Computed values

tetragonal scheelite potassium periodate was studied in PBE, where its magnetization M equals 0.0 μB per atom.
Within r2SCAN+U+rVV10, VMoCl6 (F222) is found to have a magnetization M of 0.0 μB per atom.
PbTcI2Cl4 (P-1) was studied in r2SCAN+rVV10, where its magnetization M equals 0.0 μB per atom.
Within r2SCAN+rVV10, CaPbFe2O6 (C2/m) is found to have a magnetization M of 0.0 μB per atom.
Within r2SCAN+rVV10, Ba4NI5 (I222) is found to have a magnetization M of 0.0 μB per atom.
Within r2SCAN, C15 SrPt2 is found to have a magnetization M of 0.0 μB per atom.
Within r2SCAN, K2Fe2O5 (C2/m) is found to have a magnetization M of 0.0 μB per atom.
Within PBE, Fe2WO6 (I4/mmm) is found to have a magnetization M of 0.0 μB per atom.
Within PBE, Li2VCoAs2 (P-4m2) is found to have a magnetization M of 0.0 μB per atom.
Sc3Os2Si (Fd-3m) was studied in r2SCAN (remark: the magnetic order is undecided), where its magnetization M equals 0.1 μB per atom.
Within r2SCAN+rVV10, KNaPd2S4 (C2/m) is found to have a magnetization M of 0.0 μB per atom.
Within HSE06, Li5ON (R3m) is found to have a magnetization M of 0.0 μB per atom.
Within r2SCAN+rVV10, CsCoCl4 (C2/c) is found to have a magnetization M of 0.0 μB per atom.
Within r2SCAN+U, BaFeO3 (Pnnm) is found to have a magnetization M of 0.0 μB per atom. Measurements on BaFeO3 (cubic perovskite, Pm-3m) find a saturation moment per atom of 0.7 μB (powder, in a saturating field, magnetisation).
Within r2SCAN, LiMg5Mn2Se8 (I-4m2) is found to have a magnetization M of 0.6 μB per atom.
La2(CN2)3 (C2/m) was studied in r2SCAN, where its magnetization M equals 0.0 μB per atom.